First-principles data

A nanosheet of GaSbSeTe2 was studied in HSE06@PBE (remark: doubtful), where its VBM depth below vacuum equals 5.4 eV.
Within DFT-LDA, romarchite (SnO) is found to have a min. optical phonon freq. at Γ (imag. as negative) of 115.9 1/cm.
CdMnSe2 (R-3m) (+2.4% biaxial strain in the (0001) plane, other dimensions held) was studied in DFT (PBEsol), where its mean density of states in a window of roughly ±0.4 eV centred on EF equals 0.158 states/eV per atom, its max. atomic spin moment ms equals 4.239 Bohr magnetons, its strain energy equals 10.77 meV atom⁻¹ and its mean in-plane stress σ∥ (positive = tensile) equals 3.462 GPa.
Within PBE+D3(BJ), trigonal HfZrSSe3 (P3m1) ((0001) plane strained biaxially by -0.75%) is found to have a strain along the (0001) plane normal of 0.292 %.
Within HSE06@PBE, trigonal ordered Mg0.5Zn0.5O (P3m1) ((0001)-plane biaxial strain: +3%, cell clamped out of plane) is found to have a calculated band gap of 2.9 eV. Experimentally, Mg0.5Zn0.5O (alloy, P63mc) has a band gap of 4.5 eV (film).
CsCl-type AgLa (Pm-3m) was studied in DFT (PBE) (remark: without LO-TO splitting), where its highest-frequency Γ mode without LO–TO splitting equals 94 1/cm.
tetragonal ordered Hf0.5Zr0.5O2 (I41/a) ((001) plane strained biaxially by +4.5%) was studied in DFT (PBEsol), where its unit cell dimension a equals 5.275 Å, its ρ equals 7.841 g/cm³ and its mean NN distance equals 2.084 Å.
orthorhombic Zr2NbN3 (Immm) ((001)-plane biaxial strain: +2.4%, cell clamped out of plane) was studied in DFT (PBE), where its mean density of states in a window of roughly ±0.2 eV centred on EF equals 0.385 states/eV per atom, its strain energy equals 24.19 meV atom⁻¹ and its mean in-plane stress σ∥ (positive = tensile) equals 13.24 GPa.
Within DFT (PBEsol), monoclinic CoSb2 (uniaxial strain ε = -1.2% along [100]) is found to have a mean density of states in a window of roughly ±0.4 eV centred on EF of 0.273 states/eV per atom, a strain energy of 1.464 meV atom⁻¹ and a uniaxial normal stress (compression negative) of -2.033 GPa.
Within MACE-MPA-0 (machine-learned potential), orthorhombic ordered PdGe0.5Si0.5 (Pmc21) (uniaxial strain ε = -1% along [001]) is found to have a strain energy of 0.673 meV atom⁻¹ and a uniaxial normal stress (compression negative) of -1.393 GPa.
HfSnO4 (Cmmm) (+3% biaxial strain in the (001) plane) was studied in DFT-LDA (remark: without LO-TO splitting), where its highest-frequency Γ mode without LO–TO splitting equals 723 1/cm.
Within DFT (PBE), cubic Cu3Co (Fm-3m) (at the lattice parameters of Cu3Al) is found to have a mean NN distance of 2.537 Å and a Co-site bond length averaged over the 8 nearest neighbours of 2.537 Å.
Within SevenNet-0+D3(BJ) (machine-learned potential), monoclinic Mg4CdZnO6 (P2/m) (remark: without LO-TO splitting) is found to have a highest-frequency Γ mode without LO–TO splitting of 620 1/cm.
stishovite (SiO2) was studied in BKS (force field), where its ΔE (vs. P3121 phase) equals -50.71 meV atom⁻¹.
Within MACE-MPA-0 (machine-learned potential), orthorhombic LuTaO4 (Cmc21) (under 10 GPa) is found to have an atomic volume of 12 A^3/atom. In experiments on LuTaO4 (P2/c) at ambient pressure, the volume is 11.92 Å³/atom (diffraction).
orthorhombic Pb3Si5Ge8 (Pmm2) was studied in PET-MAD-S 1.6 (machine-learned potential), where its Voigt–Reuss–Hill shear modulus equals 32.35 GPa, its E_Hill equals 82.53 GPa, its Poisson's ratio νH in the Hill approximation equals 0.276, its polycrystalline P-wave velocity equals 4.327 km s⁻¹, its shear sound speed (polycrystalline) equals 2.409 km s⁻¹ and its Debye temperature from elastic constants equals 273.1 K.